Simulation summary

TaCo$_5$ (space group Cmmm), (100) slab, 3.6 Å thick film by GGA-PBEsol => theoretical band-gap energy 0.00 eV
Cs$_3$KAu$_2$P$_2$ (space group Pm) by r²SCANh => theoretical band-gap energy 1.47 eV
PdTl$_2$Cl$_6$ (space group Fm$\bar{3}$m), (111) slab, 11.2 Å thick film by r2SCAN meta-GGA => theoretical band-gap energy 1.36 eV
ReGaSi (space group P4/nmm) by HSEsol => theoretical band-gap energy 0.76 eV
Co5Pt4Ni4 (space group I4/m) by r2SCAN meta-GGA => theoretical band-gap energy 0.00 eV
NbNi$_2$Si$_2$ (space group I4/mmm) by HISS => theoretical band-gap energy 0.00 eV
Ba2Sr3Pd (space group Immm) by BEEF-vdW => theoretical band-gap energy 0.00 eV
InTe (space group I4/mcm), (101) surface, 10.8 Å film by HSE06 hybrid DFT (remark: doubtful: the gap is so narrow that the bands may be crossed or inverted) => theoretical band-gap energy 0.14 eV; vs measured: bulk InTe (tetragonal TlSe-type, I4/mcm): band gap 0.4 eV (77 K, scanning tunnelling spectroscopy)